{"formula": "Ba2RuFeO6", "sg": "Fm-3m", "xc": "HSE06", "largest atomic spin magnetic moment [Bohr magnetons]": 4.167}
{"formula": "Pt4Zn3Al", "sg": "I4/mmm", "xc": "HSEsol", "average volume per atom [Å^3/atom]": 13.9}
{"formula": "Bi₂SbTe₃", "sg": "P3̄m1", "xc": "r²SCAN+rVV10", "calculated energy gap [eV]": 0.00}
{"formula": "Ir₄PtNi", "sg": "Pm", "xc": "MACE-MPA-0 (machine-learned potential)", "frequency of the lowest Γ-point optical mode (negative values denote imaginary frequencies) [cm⁻¹]": 68.63}
{"formula": "CuSn₂Sb₃", "sg": "Cm", "case": "-1% isotropic strain within the (001) plane", "xc": "r2SCAN", "cell length a [Å]": 7.659, "cell parameter along the b axis [Å]": 13.29, "c [Å]": 7.781, "density ρ [g/cc]": 5.918, "mean nearest-neighbour (NN) spacing [Å]": 2.658, "d_min(Cu–first shell) [Å]": 2.513}
{"formula": "UTcC₂", "sg": "Pnma", "case": "+3% shear, axes [001] and [100]", "xc": "HSE12", "calculated energy gap [eV]": 0.00}
{"formula": "NbWCr2", "sg": "Fm-3m", "xc": "PBEsol", "N(E) within ~0.2 eV of E_F [states/eV per atom]": 0.606, "⟨v_F⟩ [10⁵ m/s]": 5.208}
{"formula": "HfPd4Zn", "sg": "F-43m", "xc": "PBEsol", "average volume per atom [Å^3/atom]": 16.0}
{"formula": "La2Rh4PtBi3", "sg": "P-4m2", "xc": "MACE-MPA-0 (machine-learned potential)", "frequency of the lowest Γ-point optical mode (negative values denote imaginary frequencies) [cm⁻¹]": 30.07}
{"formula": "MnPb₄", "sg": "Fmmm", "case": "+2% isotropic strain within the (001) plane", "xc": "SOGGA", "remark": "not the ground state", "largest atomic spin magnetic moment [Bohr magnetons]": 3.585}
{"formula": "Mg₂Y₃Sn", "sg": "P3̄m1", "case": "in the unit cell of Mg₂Y₃Al", "xc": "HSE06", "N(E) within ~0.2 eV of E_F [states/eV per atom]": 0.418}
{"formula": "HfScLiCuSn₄", "sg": "Pmm2", "xc": "AM05", "N(E) within ~0.2 eV of E_F [states/eV per atom]": 0.499}
{"formula": "Ni₃AuN", "sg": "Pm3̄m", "xc": "SevenNet-0 (machine-learned potential)", "Voigt–Reuss–Hill shear modulus [GPa]": 43.70, "VRH Young's modulus [GPa]": 118.5, "frequency of the highest optical mode at Γ in the computed cell [cm⁻¹]": 605.6, "Poisson's ratio (Voigt–Reuss–Hill average)": 0.356, "polycrystalline P-wave velocity [km/s]": 4.131, "isotropic aggregate V_S [km/s]": 1.951}
{"formula": "Hg₃S₂Se", "sg": "P4̄m2", "xc": "B3LYP", "calculated minimum direct band gap [eV]": 0.357}
{"formula": "Mg5ZnSe3Te3", "sg": "P3m1", "case": "+1.5% biaxial strain in the (11-20) plane, other dimensions held", "xc": "r2SCAN", "effective mass of electrons [m_e]": 0.19}
{"formula": "Mg2ZnSb2", "sg": "P3m1", "xc": "optB88-vdW", "N(E) within ~0.2 eV of E_F [states/eV per atom]": 0.109}
{"formula": "Ga5Sn2", "sg": "C2/m", "xc": "r2SCAN", "average volume per atom [Å^3/atom]": 21.0}
{"formula": "ZnCdHg₃S₂Te₃", "sg": "Pm", "xc": "HSE06", "calculated energy gap [eV]": 0.00}
{"formula": "vacancy-ordered double perovskite cesium hexachloroplatinate", "sg": "Fm3̄m", "case": "+1.6% strain along the [110] axis, no transverse cell relaxation", "xc": "PBEsol", "frequency of the lowest Γ-point optical mode (negative values denote imaginary frequencies) [cm⁻¹]": 45.66, "one-third of the trace of the high-frequency dielectric tensor": 3.194, "directionally averaged long-wavelength refractive index": 1.787, "observed": "Cs2PtCl6 (Fm-3m): refractive index 1.757 (on a powder)"}
{"formula": "GaAl4N5", "sg": "I4/m", "case": "-4.5% uniaxial strain along [100]", "xc": "PBEsol", "effective mass of electrons [m_e]": 0.40}
{"formula": "HfTa₂Se₄", "sg": "C2/m", "xc": "BEEF-vdW", "remark": "doubtful: it includes the strain energy of another functional's geometry", "heat of formation [eV atom⁻¹]": -0.79}
{"formula": "Ge₆SSe₂Te₃", "sg": "C2/m", "xc": "r2SCAN", "remark": "doubtful: the gap is so narrow that the bands may be inverted", "effective mass of electrons [m_e]": 0.04}
{"formula": "ZrTaAl", "sg": "P6₃/mmc", "xc": "PET-OMAD-S (machine-learned potential)", "average volume per atom [Å^3/atom]": 18.2}
{"formula": "Cs₄CuAgAs₂", "sg": "C2/m", "xc": "r2SCAN", "average volume per atom [Å^3/atom]": 36.1}